{"formula": "1T-titanium(IV) telluride", "case": "atomically thin sheet, layer count 1", "experiment": "TiTe2 (1T-CdI2 type, P-3m1): work function = 5.5 eV ((001) face, very-low-energy electron diffraction)", "xc": "r2SCAN+D3(BJ)", "work function [eV]": 4.9}
{"formula": "Cd2ZnS2Se(0 1 0) surface", "sg": "Imm2, no. 44", "case": "18.2 Å thick layer", "xc": "PBE+D3", "remark": "doubtful: it includes the strain energy of another functional's geometry", "surface energy [J/m2]": 0.6}
{"formula": "perovskite barium metastannate", "case": "Va_Ba⁰, 40-site supercell", "experiment": "undoped BaSnO3 (cubic perovskite, Pm-3m): band gap = 3.17 eV (single crystal, 5 K, optical absorption)", "xc": "MS2", "calculated widest gap near the Fermi level [eV]": 1.323, "calculated gap between filled and empty levels [eV]": 0.000}
{"formula": "SrPbHfTiO6", "sg": "Pmmm, no. 47", "xc": "SevenNet-l3i5 (machine-learned potential)", "remark": "doubtful: the cell and its end members may not have kept one structure", "energy of mixing from Sr2HfTiO6 and Pb2HfTiO6 in the P4/mmm structure [meV/atom]": -1.146}